1. rubidium hydroxide (P21/m, No. 11), +1.5% (010) biaxial strain: GGA-PBEsol theoretical bandgap 3.12 eV
2. PdAuSn6Bi2 (P2, No. 3), +1.2% (100) biaxial strain: LAK theoretical bandgap 0.00 eV
3. RhPtAl2 (P4/mmm, No. 123), keeping the RhNiAl2 lattice: GGA-PBE theoretical bandgap 0.00 eV
4. CaZn2As2 (P-3m1, No. 164): PBEsol+D3 theoretical bandgap 0.63 eV
5. tungsten(IV) sulfide (P63/mmc, No. 194), +1.2% (0001) biaxial strain: GW (G₀W₀@PBE) theoretical bandgap 1.37 eV [measured: unstrained WS2 (P63/mmc): band gap 1.38 eV]
6. InGaAl2O6 (R3): PBE0@PBE theoretical bandgap 5.33 eV
7. LiZnNbO4 (P4122): HSE06@PBE theoretical bandgap 4.93 eV
8. ordered Sn0.5Ge0.5Se (Cmc21, No. 36), +2.4% (100) biaxial strain: HSE06@PBE theoretical bandgap 0.55 eV
9. boron nitride, 2D slab, under an in-plane biaxial strain of +1.6%: GFN1-xTB (tight binding) theoretical bandgap 4.08 eV
10. clinoenstatite (magnesium metasilicate) (P21/c, No. 14): HSE theoretical bandgap 6.62 eV [measured: MgSiO3 (enstatite, Pbca): band gap 8.8 eV (300 K, normal-incidence specular reflectance)]
11. RbKPb2I6 (P4/mmm): GGA-PBEsol theoretical bandgap 1.19 eV
12. VSn3S8 (P2/m, No. 10), ε_[010] = -1.6%, uniaxial: r²SCAN theoretical bandgap 0.00 eV
13. Y2Sc3N5 (C2/m, No. 12), sheared by +2.4% between the [001] and [010] axes: GGA-PBE (remark: doubtful: the gap is so narrow that the bands may be crossed or inverted) theoretical bandgap 0.03 eV
14. ordered Cd0.75Hg0.25S0.25Te0.75 (Pm, No. 6), biaxially strained by +1% in the (100) plane, cell otherwise fixed: revPBE+D3(BJ) theoretical bandgap 0.00 eV
15. titanium(IV) selenide (P-3m1, No. 164), keeping the SnSe2 lattice: rev-vdW-DF2 theoretical bandgap 0.00 eV [measured: unstrained TiSe2 (1T, normal state (1x1x1), P-3m1): band gap 0.08 eV (300 K, ARPES)]
16. Ba2BiTaO6 (Pmm2, No. 25), biaxially strained by +4.5% in the (001) plane, cell otherwise fixed: HSE06@PBE theoretical bandgap 3.15 eV [measured: Ba2BiTaO6 (R-3): band gap 3.2 eV (film, 40 nm, optical absorption)]